At the r2SCAN level, CrAu14Sn (Amm2, No. 38) shows a ⟨q_Bader⟩(Cr) of 0.95 e, a ⟨q_Bader⟩(Au) of -0.12 e and a ⟨q_Bader⟩(Sn) of 0.69 e.

At the r2SCAN level, CoAgAl2 (P4/mmm, No. 123) shows a ⟨q_Bader⟩(Co) of -2.40 e, a ⟨q_Bader⟩(Ag) of -0.84 e and a ⟨q_Bader⟩(Al) of 1.62 e.

According to r²SCAN shifted to the HSE06 gap, Cu2ScAlO4 (P-3m1) has a static refractive index n(0) of 2.17, an optical dielectric constant of 4.72, an index of refraction at 589 nm of 2.27, a birefringence in the long-wavelength limit of 0.189, a birefringence value (Δn) at λ = 589 nm of 0.246 and a constringence of 15.

According to r2SCAN, Fe3Co (P4/nmm) has a d(log moment)/d(log volume) of 0.53 and a bulk modulus of elasticity of 182 GPa.

At the r2SCAN level, Sc3AsP2 (Pnma) shows a ⟨q_Bader⟩(Sc) of 1.70 e, a ⟨q_Bader⟩(As) of -1.64 e and a ⟨q_Bader⟩(P) of -1.73 e.

At the r2SCAN level, melilite-type Ca2ZnGe2O7 shows a modulus of the zinc nuclear quadrupole coupling e²Qq/h of 0.587 MHz, a highest pure quadrupole resonance frequency of zinc of 0.176 MHz, a germanium electric field gradient (V_zz) of 9.75 ×10²¹ V/m², an electric field gradient asymmetry η at the germanium nucleus of 0.88, a modulus of the germanium nuclear quadrupole coupling e²Qq/h of 46.2 MHz and a highest pure quadrupole resonance frequency of germanium of 7.19 MHz.

According to r2SCAN, BaAu2F8 (I422, No. 97) has a cell volume per atom of 18 Å^3/atom. In the lab, BaAu2F8 (I-4) shows a volume of 16.55 Å³/atom (diffraction).

At the r²SCAN + spin-orbit coupling level, C15H16O5 (P-1, No. 2) shows a spin splitting of the valence band of 0.00 meV, a k-linear spin-splitting coefficient of the valence band of 0.00 eV Å, a conduction-band spin splitting Δ_c of 0.00 meV and a conduction-band spin-splitting coefficient α of 0.00 eV Å.

According to r²SCAN shifted to the HSE06 gap, Na2Cu3Ge4O12 (P-1, No. 2) has an optical absorption edge at 1 μm⁻¹ (direct transitions only) of 3.96 eV, a computed optical absorption onset relative to E_g of 0.06 eV, an optical absorption edge at 10 μm⁻¹ (direct transitions only) of 4.25 eV, a direct absorption coefficient at 589 nm of 0.00 per μm and an ideal solar conversion efficiency of a 0.5 micron thick PV cell without phonon-assisted absorption of 0.0 %.

At the r²SCAN+U level, BaMgWF7 (P21/c, No. 14) shows a magnetization M of 0.0 μ_B/atom.

According to r2SCAN, V3NiRu2 (Cmmm, No. 65) has a number of electrons in occupied 3d states per V atom of 3.8, a vanadium 3d band centre (filled states only, Fermi level at zero) of -2.62 eV, a number of electrons in occupied 3d states per Ni atom of 8.7, a nickel 3d band centre (filled states only, Fermi level at zero) of -2.90 eV, a number of electrons in occupied 4d states per Ru atom of 7.3 and a ruthenium 4d band centre (filled states only, Fermi level at zero) of -3.51 eV.

According to r2SCAN, LaCu2Al2 (I4/mmm, No. 139) has a lanthanum electric field gradient (V_zz) of 2.58 ×10²¹ V/m², an electric field gradient asymmetry η at the lanthanum nucleus of 0.00, a modulus of the lanthanum nuclear quadrupole coupling e²Qq/h of 12.9 MHz, a highest pure quadrupole resonance frequency of lanthanum of 2.76 MHz, a copper electric field gradient (V_zz) of 0.04 ×10²¹ V/m² and an electric field gradient asymmetry η at the copper nucleus of 0.00.

At the r2SCAN level, the 193Ir Mössbauer spectrum of Ir2CuSn (Fm-3m) shows a δ_IS (Ir, rel. to Ir metal) of -1.54 mm/s and a quadrupole splitting (QS) at the Ir site of 0.00 mm/s.

According to GW (G0W0@r²SCAN), NbSe2Br2 (C2/m, No. 12) has a computed band-gap energy of 2.0 eV.

At the r2SCAN level, Mg8AgZn2 (C2/m, No. 12) shows a real part of the relative permittivity at 633 nm of -30 and an optical dielectric constant (imaginary part, 633 nm) of 21.

According to r²SCAN shifted to the HSE06 gap, NpMoO4(OH)2 (P-1, No. 2) has a principal refractive index at 589 nm (33° from b) of 2.34, a principal refractive index at 589 nm (11° from a) of 3.53 and a principal index of refraction at λ = 589 nm with vibration direction 52° from c of 3.85.

According to r2SCAN, Ba2SrGa2 (P-3m1) has a volume-normalized absorption cross section of a small nanosphere in water (400–700 nm) of 33 μm²/μm³ and a volume-normalized absorption cross section of a small nanosphere in water (700–1350 nm) of 5.8 μm²/μm³.

At the r²SCAN+rVV10 level, Na2MnGe2Se6 (I4/mcm, No. 140) shows a highest spin moment in any atom-centred sphere of 4.29 Bohr magnetons.

According to r2SCAN, Sc5Ga2Te (I4/mcm, No. 140) has a d_NN(Ga–Ga) of 2.71 Å, a shortest Sc–Ga bond length of 2.83 Å and a shortest Sc–Te bond length of 3.06 Å.

According to r²SCAN+U, NaCaMoF6 (P-31c, No. 163) has a sodium electric field gradient (V_zz) of 0.53 ×10²¹ V/m², an electric field gradient asymmetry η at the sodium nucleus of 0.00, a modulus of the sodium nuclear quadrupole coupling e²Qq/h of 1.34 MHz, a highest pure quadrupole resonance frequency of sodium of 0.668 MHz, a calcium electric field gradient (V_zz) of 3.27 ×10²¹ V/m² and an electric field gradient asymmetry η at the calcium nucleus of 0.00.

At the r²SCAN+rVV10 level, C10H13ClN6O3 (P-1, No. 2) shows a number of electrons in occupied 2p states per C atom of 2.3, a band center ε_2p − E_VBM of occupied C states of -6.42 eV, a number of electrons in occupied 1s states per H atom of 0.6, a band center ε_1s − E_VBM of occupied H states of -7.20 eV, a number of electrons in occupied 2p states per O atom of 4.3 and a band center ε_2p − E_VBM of occupied O states of -5.19 eV.

According to r2SCAN, GaSn2 (R-3m, No. 166) has a 4s-projected local density of states at the Fermi level per eV per gallium atom of 0.078, a 4p-projected local density of states at the Fermi level per eV per gallium atom of 0.34, a 5s-projected local density of states at the Fermi level per eV per tin atom of 0.066 and a 5p-projected local density of states at the Fermi level per eV per tin atom of 0.36.

According to r2SCAN, vanadium (V) (Fddd, No. 70) has a real part of the relative permittivity at 633 nm of -3.5 and an optical dielectric constant (imaginary part, 633 nm) of 28.

According to r2SCAN, Ba8CuIn2 (C2/m, No. 12) has a highest spin moment in any atom-centred sphere of 0.06 Bohr magnetons.

At the r²SCAN+rVV10 shifted to the HSE06 gap level, Cs3TcN3 (C2/m, No. 12) shows a computed optical absorption onset relative to E_g of 0.48 eV, an optical absorption edge at 10 μm⁻¹ (direct transitions only) of 2.95 eV, a direct absorption coefficient at 589 nm of 0.34 per μm and an ideal solar conversion efficiency of a 0.5 micron thick PV cell without phonon-assisted absorption of 14.2 %.

At the r2SCAN level, NbNi3Zn2 (P4/mmm) shows a volume-normalized absorption cross section of a small nanosphere in water (400–700 nm) of 18 μm²/μm³ and a volume-normalized absorption cross section of a small nanosphere in water (700–1350 nm) of 4.4 μm²/μm³.

At the r2SCAN level, SrAg2ZrF8 (Pmmm, No. 47) shows a silver electric field gradient (V_zz) of 4.30 ×10²¹ V/m², an electric field gradient asymmetry η at the silver nucleus of 0.39, a strontium electric field gradient (V_zz) of 6.88 ×10²¹ V/m², an electric field gradient asymmetry η at the strontium nucleus of 0.92, a modulus of the strontium nuclear quadrupole coupling e²Qq/h of 50.7 MHz and a highest pure quadrupole resonance frequency of strontium of 7.85 MHz.

According to r2SCAN, Sr2PdGe3 (Fmmm) has a volume-normalized absorption cross section of a small nanosphere in water (400–700 nm) of 14 μm²/μm³ and a volume-normalized absorption cross section of a small nanosphere in water (700–1350 nm) of 7.6 μm²/μm³.

According to r2SCAN, TiTa2Nb3 (C2/m) has a real part of the relative permittivity at 633 nm of -5.0 and an optical dielectric constant (imaginary part, 633 nm) of 11.

According to r²SCAN+U+rVV10, Ti2I5Br (Amm2) has a magnetization M of 0.0 μ_B/atom.

At the r2SCAN level, Fe2TiIn (P4/mmm) shows a λ_dip (reflectance) of 480 nm and a reflectance at the dip of 45 %.

At the r2SCAN level, TaCo4Al3 (I4/mmm, No. 139) shows a volume-normalized absorption cross section of a small nanosphere in water (400–700 nm) of 10 μm²/μm³ and a volume-normalized absorption cross section of a small nanosphere in water (700–1350 nm) of 5.4 μm²/μm³.